First-principles data

We ran PBEsol on ordered Cd0.25Zn0.75O in Cm (biaxially strained by +3.6% in the (001) plane) and found that its volume per atom is 13.1 Å³ per atom.
We ran PET-OMat-S (machine-learned potential) on In2BiSbS4 in C2/m and found that its volume per atom is 26.2 Å³ per atom.
We ran GFN1-xTB (tight binding) on In3BP4 in P-43m and found that its volume per atom is 22.4 Å³ per atom.
We ran LAK on YGa2 in P6/mmm (+1.5% uniaxial strain parallel to [0001]) and found that its volume per atom is 21.7 Å³ per atom. As measured, unstrained YGa2 (P6/mmm) has a volume of 21.05 Å³/atom (diffraction).
When Co3Ni2Si10 in C2/m is calculated with PBE, the volume per atom is 12.9 Å³ per atom.
When Co2PBr in P-6m2 (biaxially strained by -1.5% in the (0001) plane) is calculated with r2SCAN, the volume per atom is 13.9 Å³ per atom.
When In2Ga6TeSe7 in P3m1 is calculated with LDA, the volume per atom is 25.5 Å³ per atom.
When C40 WSi2 (biaxially strained by -1% in the (11-20) plane) is calculated with r2SCAN, the volume per atom is 13.2 Å³ per atom. In the lab, unstrained WSi2 (I4/mmm) shows a volume of 13.48 Å³/atom (diffraction).
When YLaAl2O6 in P-3m1 is calculated with MACE-MPA-0 (machine-learned potential), the volume per atom is 12.9 Å³ per atom.
We ran rev-vdW-DF2 on CdI2-type MnI2 (at 2 GPa) (remark: not the ground state) and found that its volume per atom is 30.4 Å³ per atom.
We ran MACE-MPA-0 (machine-learned potential) on L12 YAl3 in Pm-3m and found that its volume per atom is 19.4 Å³ per atom.
When LuIn2GaO6 in R3 is calculated with vdW-DF, the volume per atom is 13.2 Å³ per atom.